Crystal; Symmetry; System; Theory; Remark; Calculated band gap [eV]; experimental value
GaAlN2; P3m1; -; GW (G0W0@PBEsol); -; 4.32; -
BaAg2GeS4; I-42m; +3% biaxial strain in the (001) plane, other dimensions held; HSE06@PBE; -; 1.40; unstrained BaAg2GeS4 (I-42m): band gap = 2.02 eV (powder, UV-Vis-NIR diffuse reflectance)
BCl₂KO₃Zn₂; R32, #155; -; r2SCAN; -; 4.36; optical gap = 6.39 eV (UV absorption)
BiScSeTe₂; -; two-dimensional crystal, +1.2% uniaxial strain along the shortest lattice vector; PBE; -; 0.71; -
AsGa; P6₃mc, #186; at the lattice parameters of GaP; PBE; -; 1.06; unstrained AsGa (F-43m): band gap = 1.35 eV (direct)
ordered Ga₀.₅Al₀.₅P₀.₅As₀.₅; P3m1, #156; +1% (0001) biaxial strain; GLLB-SC; -; 1.91; -
ordered AlIn₀.₅Ga₀.₅S₃; R3, #146; -; PBEsol; -; 1.75; -
BrIPb; P3m1, #156; +1.6% biaxial strain parallel to (0001), zero out-of-plane strain; r2SCANh; -; 3.29; -
ordered Ta₁.₅Nb₁.₅Sn; Pmm2, #25; uniaxially strained by +2% along [100], zero transverse strain; LDA; -; 0.00; -
GaAlO3; R3c; -; HSE06@PBE; -; 5.31; GaAlO3 (alloy, R-3c): band gap = 6.45 eV (film, XPS energy-loss onset)
CdO₄Sn₃; P4mm, #99; -; HSE06@PBE; -; 0.88; -
CaO₃Ti; R3m, #160; -; PBE; -; 2.37; CaO3Ti (Pnma): band gap = 3.4 eV (ceramic, approximate)
Al₂O₅Si; Pnma, #62; at the lattice parameters of Ga₂SiO₅; HSE06@PBE; -; 6.06; unstrained Al2O5Si (Pnma): band gap = 9.1 eV (single crystal, XPS valence edge plus core-level electron energy loss onset)
Mo₂N₇W₅; P-6m2, #187; P = 6 GPa; LAK; -; 0.00; -
Al₂NP; P3m1, #156; -; PBE0; -; 1.27; -
ordered ZnSn₀.₅Ge₀.₅O₃; R3, #146; -; r2SCAN; -; 2.18; -
B4 MgS; -; +0.8% (0001) biaxial strain; PBE0@PBE; -; 5.09; -
ordered MgSn₀.₅Si₀.₅N₂; I-4, #82; +1.6% [001] uniaxial strain; HSE06@PBE; -; 3.21; -
Br₃Sb; C2/m, #12; -2.4% [100] uniaxial strain; HSE06@PBE; -; 2.84; -
Li₄Mg₂PbSn; R-3m, #166; -1.5% [0001] uniaxial strain; r2SCAN; -; 0.00; -
Ba₂O₆SnZr; P4/mmm, #123; +3% (100) biaxial strain; PBEsol; -; 1.69; unstrained BaZr0.5Sn0.5O3 (alloy, Pm-3m): band gap = 4.2 eV (UV-vis diffuse reflectance at room temperature)
VRuSi; F-43m; -; PBE; -; 0.00; -
CuPbZr; P6₃/mmc, #194; +2.4% (0001) biaxial strain; PW91; -; 0.00; -
As₃Cl₃Sn₂Sr₂; Cm, #8; -; PBE; -; 0.00; -
AsBrW; P6₃mc, #186; -; PBEsol; -; 0.51; -
ordered BaHf₀.₅Zr₀.₅O₃; P4/mmm, #123; -; PBE; -; 3.32; -
PtSiTi; Pnma, #62; -2% (010) biaxial strain; PBEsol; -; 0.00; -
Au₂GeS₄Zn; I-42m, #121; -; r2SCAN; doubtful: the gap is so narrow that the bands may be crossed or inverted; 0.03; -
NiAs-type PtSb; P6₃/mmc, #194; -2% (11-20) biaxial strain; revTPSS; -; 0.00; unstrained PtSb (B8_1, P63/mmc): band gap = 0 eV (a metal, no gap)
BiCl₉Rb₃Sb; P3m1, #156; at the lattice parameters of Cs₃BiSbCl₉; PBE; -; 2.80; -
CGe₃; P-4m2, #115; -; MS2; -; 0.00; -
ordered Sn₀.₅Ge₀.₅O₂; P2₁/c, #14; +1.6% (001) biaxial strain; GW (G0W0@PBE); -; 1.50; -